Simulation summary

Compound  Space group  System  Functional  Remark  Result  experiment
Na₂MnSnCl₆  #146  using the Na₂MnSnBr₆ cell parameters  HISS  -  largest spin moment on one atom 4.644 μB  -
CaReF₆  #148  -  PBEsol+SOC  -  largest spin moment on one atom 2.359 μB; largest orbital moment on one atom, in size 0.157 μB  -
NaMoTl2F6  Fm-3m  +1% biaxial strain in the (111) plane  r²SCAN+rVV10  -  largest spin moment on one atom 1.957 μB; energy relative to the unstrained cell 0.675 meV/atom; mean in-plane stress, positive in tension 0.690 GPa  -
InFeF₆  #2  uniaxially strained by -1.5% along [112̄0], zero transverse strain  r²SCAN+rVV10  -  largest spin moment on one atom 4.183 μB; energy relative to the unstrained cell 0.584 meV/atom; uniaxial stress, positive in tension -0.980 GPa  -
Mn₂VO₄  #12  -  PBEsol+SOC  not the ground state  largest spin moment on one atom 4.184 μB; largest orbital moment on one atom, in size 0.037 μB  -
LiRuF₆  #149  (0001) biaxial strain, ε = +1.2%  MS2  -  largest spin moment on one atom 2.124 μB  -
LuFeNO  #123  -  M06-SX  -  largest spin moment on one atom 3.665 μB  -
Ba₃CoO₆  #12  -  HSE12s  -  largest spin moment on one atom 2.203 μB  -
Ba₃NiO₄  #167  +1.2% axial strain in the [112̄0] direction  r2SCAN  -  largest spin moment on one atom 1.374 μB; energy relative to the unstrained cell 0.841 meV/atom; uniaxial stress, positive in tension 1.196 GPa  -
V₃S₃SeTe₂  #8  -  r²SCAN+D3(BJ)  -  largest spin moment on one atom 1.043 μB  -
FeHCl₆  #12  pressure: 2 GPa  r²SCAN+rVV10  doubtful: two programs disagree under rVV10  largest spin moment on one atom 2.554 μB  -
Mn₄S₃Te  #8  using the Cd₄S₃Te cell parameters  rVV10  -  largest spin moment on one atom 4.434 μB  -
VGeO₄  #82  -1% axial strain in the [001] direction  r2SCAN  -  largest spin moment on one atom 0.797 μB; energy relative to the unstrained cell 0.234 meV/atom; uniaxial stress, positive in tension -0.414 GPa  -
NdHI2  P63/mmc  -  r²SCANh  -  largest spin moment on one atom 2.939 μB  -
Ca₂NiN₂  #139  -  AK13  -  largest spin moment on one atom 1.057 μB  -
VMoF₆  #148  +1.5% axial strain in the [112̄0] direction  HISS  -  largest spin moment on one atom 2.038 μB; energy relative to the unstrained cell 0.314 meV/atom; uniaxial stress, positive in tension 0.479 GPa  -
MnPbO₃  #148  -  optB88-vdW  -  largest spin moment on one atom 2.572 μB  -
CsOsF6  R-3  -1.5% uniaxial strain along [1-100]  PBEsol  -  largest spin moment on one atom 1.587 μB  -
Ag₂AuCoO₄  #6  -  LDA  -  largest spin moment on one atom 1.432 μB  -
WV₂S₅Te  #8  using the WMo₂S₅Te cell parameters  HISS  -  largest spin moment on one atom 1.438 μB  -
FeVF6  Fm-3m  on the lattice of FeNbF6  HLE17  -  largest spin moment on one atom 4.172 μB  -
LiLa₂RuO₆  #12  -  HSE06  not the ground state  largest spin moment on one atom 1.819 μB  LiLa2RuO6 (P21/c): ordered moment = 2.2 μB (for Ru, give or take 0.2, by neutron diffraction)
CaMnSi₂O₆  #148  -1% axial strain in the [112̄0] direction  PBEsol  -  largest spin moment on one atom 4.307 μB; energy relative to the unstrained cell 0.374 meV/atom; uniaxial stress, positive in tension -0.952 GPa  -
Rb2V2Br5Cl  Amm2  -  HSE03  not the ground state  largest spin moment on one atom 2.640 μB; energy of mixing from RbVBr3 and RbVCl3 in the P63/mmc structure 1.655 meV/atom  -